{"formula": "orthorhombic Mg3Pb5O8", "sg": "Imm2", "xc": "vdW-DF-C09", "remark": "doubtful: it relaxed to a cell whose proportions differ from the given one's by over 8%", "theoretical smallest direct gap [eV]": 2.094}
{"formula": "orthorhombic SnSi2O6", "sg": "C222", "xc": "DFT-PBEsol", "hole mass (harmonic mean over directions) [m_e]": 1.962}
{"formula": "monoclinic PbGe3Si2N8", "sg": "Pm", "xc": "DFT-PBE", "density [g/cm³]": 5.509, "mean distance to the nearest neighbour [Å]": 1.817, "lattice constant a [Å]": 7.993, "lattice constant b [Å]": 3.108, "lattice constant c [Å]": 8.157, "β of the conventional cell [°]": 118.0}
{"formula": "trigonal ZrNbSe4", "sg": "P-3m1", "xc": "PBE+D3(BJ)", "density [g/cm³]": 6.195, "mean distance to the nearest neighbour [Å]": 2.640, "lattice constant a [Å]": 3.579, "lattice constant c [Å]": 24.16, "mean distance from the Nb site to its 6 nearest neighbours [Å]": 2.622}
{"formula": "AlB3P4", "sg": "P-43m", "case": "+1.5% uniaxial strain along [111], other dimensions held", "xc": "DFT-PBEsol", "remark": "doubtful", "mean electronic relative permittivity": 10.09}
{"formula": "hexagonal MoAs", "sg": "P63/mmc", "xc": "DFT (LDA)", "remark": "doubtful: it includes the strain energy of another functional's geometry", "energy of formation [eV per atom]": -0.28}
{"formula": "trigonal Ga2PAs", "sg": "P3m1", "xc": "DFT-PBEsol", "shear modulus (Hill average) [GPa]": 47.27, "Young's modulus (Hill average) [GPa]": 117.7, "elastic constant C11 [GPa]": 146.4, "elastic constant C12 [GPa]": 48.98, "elastic constant C13 [GPa]": 32.41}
{"formula": "rhombohedral NiCoO2", "sg": "R-3m", "case": "at the lattice parameters of PdCoO2", "xc": "DFT-PBE", "largest spin moment on one atom [μB]": 0.699}
{"formula": "rock-salt InN", "sg": "Fm-3m", "case": "(001) biaxial strain, ε = -0.75%", "xc": "SevenNet-0 (machine-learned potential)", "energy relative to the unstrained cell [meV/atom]": 1.040, "mean in-plane stress, positive in tension [GPa]": -1.730}
{"formula": "Ti2GaAl", "sg": "P4/mmm", "case": "+2.25% biaxial strain in the (001) plane", "xc": "MACE-MPA-0 (machine-learned potential)", "remark": "without LO-TO splitting", "top optical phonon [cm⁻¹]": 287}
{"formula": "Sc2InAl2N5", "sg": "Immm", "case": "-1.5% uniaxial strain along [100]", "xc": "DFT (r2SCAN)", "longest distance from Sc to its first shell of neighbours [Å]": 2.280, "mean transverse strain [%]": 0.313}
{"formula": "orthorhombic FeCo2Ni", "sg": "Cmmm", "xc": "MACE-MPA-0 (machine-learned potential)", "shear modulus (Hill average) [GPa]": 68.15, "Young's modulus (Hill average) [GPa]": 180.4, "Poisson's ratio (Hill average)": 0.323, "longitudinal speed of sound in a polycrystal [km/s]": 5.505, "transverse speed of sound in a polycrystal [km/s]": 2.812, "elastic Debye temperature [K]": 419.3}
{"formula": "ScGa2AlO6", "sg": "R3", "xc": "MACE-MPA-0 (machine-learned potential)", "lowest optical phonon at the zone centre (negative if imaginary) [cm⁻¹]": 161.1}
{"formula": "hexagonal Mo3Ir3Ge2Si", "sg": "P-6", "xc": "PET-OMat-S (machine-learned potential)", "volume [Å³ per atom]": 15.0}
{"formula": "triclinic K2Li8TaNbO10", "sg": "P1", "case": "(010) biaxial strain, ε = +1.6%", "xc": "optB86b-vdW", "hole mass (harmonic mean over directions) [m_e]": 2.323}
{"formula": "AgIn", "sg": "P4/mmm", "case": "+1.2% biaxial strain in the (001) plane", "xc": "revPBE+D3(BJ)", "density of states within about 0.2 eV of the Fermi level [states/eV per atom]": 0.342, "mean Fermi velocity [10⁵ m/s]": 11.64, "energy relative to the unstrained cell [meV/atom]": 1.598, "mean in-plane stress, positive in tension [GPa]": 1.133}
{"formula": "monoclinic SnGeS2Se2", "sg": "Pm", "xc": "r²SCAN+D3(BJ)", "mean electron mass [electron masses]": 0.44}
{"formula": "trigonal Hf8Al2C3N3", "sg": "P3m1", "xc": "SCAN", "density of states within about 0.4 eV of the Fermi level [states/eV per atom]": 0.301}
{"formula": "tetragonal PbTi2SnO6", "sg": "P4/mmm", "case": "at 3 gigapascals", "xc": "LDA+U", "volume [Å³ per atom]": 11.7}
{"formula": "trigonal Sr2CaO3", "sg": "P-3m1", "xc": "DFT-PBE", "lattice constant a [Å]": 3.595, "lattice constant c [Å]": 8.819, "density [g/cm³]": 4.431, "mean distance to the nearest neighbour [Å]": 2.529, "shortest distance from Ca to its first shell of neighbours [Å]": 2.483, "longest distance from Ca to its first shell of neighbours [Å]": 2.483}
{"formula": "rhombohedral Ge3Si3N8", "sg": "R-3m", "case": "-2.4% uniaxial strain parallel to [0001]", "xc": "PET-OMAD-S (machine-learned potential)", "volume [Å³ per atom]": 8.9}
{"formula": "wurtzite AlAs", "sg": "P63mc", "case": "-0.75% uniaxial strain along [1-100]", "xc": "GFN1-xTB (tight binding)", "volume [Å³ per atom]": 21.6, "measured": "unstrained AlAs (F-43m): volume = 22.67 Å³/atom (diffraction)"}
{"formula": "Cu2ScGaO4", "sg": "P-3m1", "xc": "DFT-PBE", "mean electron mass [electron masses]": 0.47}
{"formula": "hexagonal ZrFe6Ge6", "sg": "P6/mmm", "case": "(11-20) biaxial strain, ε = +1.2%", "xc": "MACE-MPA-0 (machine-learned potential)", "volume [Å³ per atom]": 14.1, "measured": "unstrained ZrFe6Ge6 (P6/mmm): volume = 13.59 Å³/atom (diffraction)"}
{"formula": "cubic HfSi5N8", "sg": "F-43m", "xc": "hybrid DFT (HSE06)", "theoretical band gap [eV]": 4.54}
{"formula": "Mg14SiBi", "sg": "Amm2", "case": "-1.5% biaxial strain in the (001) plane", "xc": "DFT-PBE", "longest distance from Mg to its first shell of neighbours [Å]": 3.314, "strain normal to the (001) plane [%]": 1.708}
{"formula": "monoclinic In2Ga2As3Sb", "sg": "Pm", "xc": "DFT-PBEsol", "energy of formation [eV per atom]": -0.18}
{"formula": "tetragonal SiO2", "sg": "I4/mmm", "case": "at 6 gigapascals", "xc": "PET-OMAD-S (machine-learned potential)", "volume [Å³ per atom]": 16.9, "measured": "SiO2 (P3121) at ambient pressure: volume = 12.58 Å³/atom (diffraction)"}
{"formula": "tetragonal Na4Mn4PAs3", "sg": "P4mm", "xc": "DFT-PBEsol", "volume [Å³ per atom]": 18.5}
{"formula": "NbTi4N5", "sg": "R-3m", "xc": "PET-OMAD-S (machine-learned potential)", "remark": "without LO-TO splitting", "top optical phonon [cm⁻¹]": 616}
{"formula": "monoclinic HfTiO4", "sg": "P2/c", "case": "(001) biaxial strain, ε = +1.6%", "xc": "PET-OMat-S (machine-learned potential)", "volume [Å³ per atom]": 11.6}
{"formula": "tetragonal NaBrF", "sg": "I4/mmm", "xc": "optB88-vdW", "hole mass (harmonic mean over directions) [m_e]": 1.043}